First-principles data

At the r²SCAN level, Pt4Pd3NiSi8 (space group Pm) shows an a of 5.994 Å, a cell length b of 3.518 Å, a lattice parameter c of 11.08 Å, a crystallographic density D_x of 9.829 g/cm3, an average nearest-neighbor distance of 2.403 Å and an interaxial angle β in the conventional cell of 90.06 °.

At the rSCAN level, CoBi2O6 (space group P4_2/mnm, #136) (on the lattice of CoSb2O6) shows a density of states within about 0.4 eV of the Fermi energy of 0.204 states/eV per atom.

According to r²SCAN, MgMnSe2 (space group P-4m2, #115) (at 1.5 GPa) has a net magnetic moment μ of 0.00 μ_B/atom.

According to r²SCAN, Ba2LaNbO6 (space group C2/m) (remark: without LO-TO splitting) has a highest-frequency Γ mode without LO–TO splitting of 763 cm^-1.

At the PBE level, CsGaS2-mC16 (-0.5% uniaxial strain along [010]) shows an energy relative to the unstrained structure of 0.084 meV atom⁻¹ and a longitudinal stress in uniaxial tension (+) or compression (−) of -0.074 GPa.

At the PBE level, ScCl2 (space group Fm-3m, #225) shows a volume per atom of 21.8 Å³ per atom.

At the PBEsol level, TiCo2Ni (space group P4/mmm, #123) (-1.6% biaxial strain in the (100) plane) shows a lattice parameter c of 3.482 Å, a crystallographic density D_x of 8.482 g/cm3, an average nearest-neighbor distance of 2.466 Å, a shortest Co nearest-neighbour distance of 2.466 Å, a longest Co–neighbour distance in the first coordination sphere of 2.512 Å and an out-of-plane strain ε_⊥ for the (100) orientation of 1.833 %.

According to PBE, Tm3V2Fe2 (space group Pbcm, #57) has a formation energy of 0.10 eV atom⁻¹.

At the PBEsol level, Hf3Zr (space group Pmm2, #25) (-2.4% biaxial strain in the (010) plane) shows a volume per atom of 21.2 Å³ per atom.

According to PBEsol, NaVO2 (space group C2/m, #12) has a volume per atom of 10.0 Å³ per atom.

According to LDA, HfN (space group P6_3mc, #186) has a volume per atom of 14.1 Å³ per atom. Experimentally, HfN (Fm-3m) has a volume of 11.53 Å³/atom (diffraction).

At the PBE+D2 level, PdS2 (space group Pa-3, #205) (on the lattice of PdSe2) shows a density of states within about 0.4 eV of the Fermi energy of 0.645 states/eV per atom.

According to SevenNet-l3i5 (machine-learned potential), a two-dimensional crystal of CaCl2 (+1.5% uniaxial strain in its plane, at right angles to a shortest lattice vector) has an energy relative to the unstrained structure of 0.772 meV atom⁻¹ and a uniaxial stress (tension positive) of 0.332 N/m.

At the PBE level, a sheet of Sb2Se3 (on the lattice of Sb2S3) shows an ionization potential of 5.03 eV.

At the PET-OMAD-S+D3(BJ) (machine-learned potential) level, GaBNP (space group P3m1) (at 5 GPa) (remark: without LO-TO splitting) shows a highest-frequency Γ mode without LO–TO splitting of 908 cm^-1.

At the PBE level, Hf3Co2Ge (space group Fd-3m) shows a net magnetic moment μ of 0.00 μ_B/atom.

At the PBE level, zincblende MgTe shows a computed band gap of 2.32 eV. Experiment gives it a band gap of 3.5 eV (quoted in the Experimental column of Table 1).

According to RPBE, Ti2MnIr (space group P4/mmm, #123) (remark: doubtful) has a density of states within about 0.2 eV of the Fermi energy of 0.213 states/eV per atom.

According to PBEsol, CoB (space group Pnma, #62) (-0.75% biaxial strain in the (001) plane) has an a of 5.040 Å, a cell length b of 3.027 Å, a lattice parameter c of 3.909 Å, a crystallographic density D_x of 7.769 g/cm3, an average nearest-neighbor distance of 1.948 Å and a shortest Co nearest-neighbour distance of 2.058 Å. When CoB (Pnma) is measured, a = 5.247, b = 3.045, c = 3.954 Å (Guinier powder XRD, on the paper's own axes). When unstrained CoB (Pnma) is measured, the density is 7.25 g/cm³ (single crystal, 291 K, specific gravity).

At the RPBE level, a two-dimensional crystal of MoS2 (+1.2% biaxial strain in its plane) shows a computed band gap of 1.25 eV.

At the r²SCAN+rVV10 level, SnGe7Se8 (space group Cm, #8) (+1.6% biaxial strain in the (001) plane) shows a harmonic mean of the directional hole effective masses of 1.405 mₑ, an energy relative to the unstrained structure of 3.444 meV atom⁻¹ and an average in-plane normal stress (+ tensile, − compressive) of 1.356 GPa.

At the GLLB-SC level, Mg2ZnO3 (space group P-3m1, #164) (+1.6% uniaxial strain along [1-100]) shows an electron band mass of 0.39 mₑ.

At the PBEsol+SOC level, a two-dimensional crystal of WMoTe4 (+1% biaxial strain in its plane) (remark: doubtful) shows a density of states within about 0.2 eV of the Fermi energy of 0.187 states/eV per atom.

At the PBE level, TaNb (space group P4/nmm, #129) (-1% biaxial strain in the (001) plane) shows an out-of-plane strain ε_⊥ for the (001) orientation of 1.257 %.